First-principles data

DFT-r2SCAN run on Ce3Al in P63/mmc finished: cell volume per atom = 26.4 Å3/atom [expt.: volume 29.27 Å³/atom (diffraction)]
r²SCAN+D3 run on Mg3Sb2 in P-3m1 finished: formation enthalpy = -0.49 eV atom⁻¹ [expt.: formation enthalpy -68.1 kcal/mol]
revPBE run on AuCu3-type Pd₃La finished: formation enthalpy = -0.79 eV atom⁻¹
DFT-PBEsol run on antifluorite Na₂Te finished: cell volume per atom = 31.9 Å3/atom [expt.: volume 32.60 Å³/atom (diffraction)]
B3LYP run on alpha-Li₃BO₃ finished: theoretical minimum vertical gap between the valence and conduction bands = 7.58 eV
r²SCAN0 run on spinel ZnFe2O4 in Fd-3m finished: cell volume per atom = 10.6 Å3/atom [expt.: volume 10.74 Å³/atom (diffraction)]
optB86b-vdW run on Cr3C2 in Pnma finished: cell parameter a = 5.454 Å, unit cell dimension b = 2.780 Å, c-axis lattice parameter = 11.405 Å [expt.: a = 5.553 Å (on the paper's own axes)]
B3LYP run on hexagonal WC in P-6m2 finished: effective isotropic shear modulus μ = 292 GPa, Young's modulus (isotropic average) = 702 GPa, Poisson coefficient ν in the isotropic approximation = 0.201, elastic stiffness c11 = 722 GPa, elastic stiffness c12 = 232 GPa, elastic stiffness c13 = 159 GPa [expt.: shear modulus 274 GPa (δ-WC, hexagonal), Young's modulus 710 GPa, Poisson's ratio 0.21 (ceramic), C11 720 GPa (single crystal), C12 254 GPa (single crystal), C13 267 GPa (single crystal)]
r²SCAN+D4 run on gupeiite (Fe₃Si) finished: formation enthalpy = -0.23 eV atom⁻¹ [expt.: formation enthalpy -94.1 kJ/mol (298 K)]
DFT-HSE06 run on CsOs2O6 in Fd-3m finished: formation enthalpy = -1.11 eV atom⁻¹
DFT-r2SCAN run on GdRh in Pm-3m finished: magnetic moment per atom = 3.48 μB/atom [expt.: GdRh (phase not stated): saturation moment per atom 3.3 μB (4.2 K)]
BEEF-vdW, with its ensemble's spread run on Heusler AlTaNi₂ finished: formation enthalpy = -0.46 eV atom⁻¹
MS2 run on U₃Si in I4/mcm finished: local spin moment on U = 0.00 μ_B
r²SCAN0 run on CaTiSiO5 in C2/c finished: formation enthalpy = -3.39 eV atom⁻¹ [expt.: CaTiSiO5 (titanite, P21/c): formation enthalpy -2601.4 kJ/mol (298.15 K)]
DFT-PBEsol run on 3C-Ag finished: elastic stiffness c33 = 144 GPa, elastic stiffness c44 = 53.3 GPa, elastic stiffness c66 = 53.3 GPa [expt.: C44 46.1 GPa (A1, single crystal, 298 K, adiabatic)]
DFT-HSE06 run on rhombohedral KIO3 in R3m finished: theoretical minimum vertical gap between the valence and conduction bands = 3.95 eV [expt.: KIO3 (P1): optical gap 4.02 eV (single crystal, 298 K, optical absorption edge)]
r²SCAN+D4 run on InNbO4 in P2/c finished: formation enthalpy = -2.56 eV atom⁻¹
r²SCAN+rVV10 run on CsCl-type CsBr in Pm-3m finished: maximum phonon frequency at Γ with the non-analytical term correction = 115 cm-1, ω_LO(Γ) = 115 cm-1 [expt.: zone-centre LO phonon 113 cm⁻¹ (CsCl type)]
r²SCAN+D3 run on Cr₃B₄ in Immm (remark: in its own antiferromagnetic order) finished: magnetic moment per atom = 0.00 μB/atom
LAK run on hydroxyl topaz (Al₂SiO₆H₂) in Pnma finished: cell volume per atom = 8.2 Å3/atom
r²SCAN+D4 run on Th₃N₄ in R-3m finished: formation enthalpy = -1.90 eV atom⁻¹ [expt.: formation enthalpy -309 kcal/mol (298 K)]
PET-OMat (a learned potential that was trained on PBE), at its own relaxed structure and not DFT's run on rocksalt ScN finished: cell volume per atom = 11.5 Å3/atom [expt.: volume 11.39 Å³/atom (diffraction)]
HSE06+D3 run on danburite (CaSi₂B₂O₈) finished: cell volume per atom = 10.3 Å3/atom [expt.: volume 10.45 Å³/atom (298 K, diffraction)]
HSEsol run on AlNdGe in I4₁md finished: cell parameter a = 4.220 Å, c-axis lattice parameter = 14.562 Å [expt.: a = 4.224, c = 14.624 Å (tetragonal LaPtSi type, 4.8 K, single crystal neutron diffraction)]